formula	symmetry	system	method	calculated E_gap [eV]	experiment
platinum disulfide(001)	Fd-3m	t_film = 7.5 Å	TPSS	0.00	bulk PtS2 (P-3m1): band gap 0.7 eV (powder, quoted from Hulliger)
RaNaAgSiS4	C2	-	HSE12s	3.17	-
Sr3NiAg	C2/m	(010) surface, 8.2 Å film	WC	0.00	-
Ca6SnSiO2	Pmma	-	hybrid DFT (HSE06)	0.44	-
NbHf3CN2	Imm2	-	DFT-PBEsol	0.00	-
LiCN4H2O	P-1	sheet, 2 layers	HSE06+D3	5.59	-
Cd5S4Se(100)	I-4	t_film = 9.3 Å	HISS+SOC	2.34	-
TaV2N	C2/m	-	rev-vdW-DF2	0.00	-